DFT results

| crystal | symmetry | functional | calculated least direct gap [eV] | measured |
|---|---|---|---|---|
| Ba2GeSiO6 | Cm | HSE | 5.45 | - |
| SbOBr | P4/nmm | r²SCAN | 2.49 | - |
| rock-salt SrTe | Fm-3m | HSE | 3.26 | smallest direct gap = 3.6 eV (optical spectroscopy) |
| CaTiO<sub>3</sub> | R3c | HSE | 4.49 | CaTiO3 (orthorhombic perovskite, Pnma): smallest direct gap = 3.5 eV (Gamma-Gamma, approximate) |